Calculations on the vanadium gallium carbide V<sub>2</sub>GaC in #194 (under uniaxial strain of +3.6% in the [11-20] direction) with PET-OMat-S (machine-learned potential) yield an energy relative to the unstrained cell of 11.45 meV/atom and a uniaxial stress, positive in tension of 8.169 GPa.
With GGA-PBEsol, we obtain for the nickel tin fluoride NiSnF<sub>6</sub> in #148 a volume of 13 Å³/atom. Experiment gives it a volume of 13.18 Å³/atom (diffraction).
Calculations on Bi2ScO4F in C2/m with GGA-PBEsol yield a shear modulus (Hill average) of 39.86 GPa, a Young's modulus (Hill average) of 106.6 GPa, a Poisson's ratio (Hill average) of 0.337, a longitudinal speed of sound in a polycrystal of 4.382 km/s and a transverse speed of sound in a polycrystal of 2.174 km/s.
With r2SCAN+SOC, we obtain for intermetallic Sr<sub>5</sub>CaAg<sub>4</sub>Hg<sub>2</sub> in #12 a density of states within about 0.4 eV of the Fermi level of 0.677 states/eV per atom.